Calculated properties

Nb2C (niobium subcarbide) [P-3m1], (11-20) facet, 6.3 Å film; PBE; surface energy per unit area 3.06 J/m²
HfZrS2Te2 [Pm], As substituting for S (site 2 of 4), 12.5% As; r²SCAN+D3(BJ); lattice constant a 6.578 Å; lattice parameter b 3.766 Å; lattice constant c 13.08 Å; average distance from the dopant site to its 3 nearest neighbors 2.604 Å; relative change in volume per atom -0.264 %
diyttrium carbide electride, (11-20) facet, 7.1 Å film; PBEsol; electron work function 2.79 eV; vs lab value: Y2C (R-3m): work function 2.9 eV (polycrystal, photoelectron spectroscopy)
Ga2InTl3C3 [P-62m]; MACE-MPA-0 (machine-learned potential) (remark: doubtful: it relaxed to a cell whose proportions differ from the given one's by over 8%); lowest q = 0 optical phonon frequency ν_opt (minus sign if imaginary) -105.3 cm^-1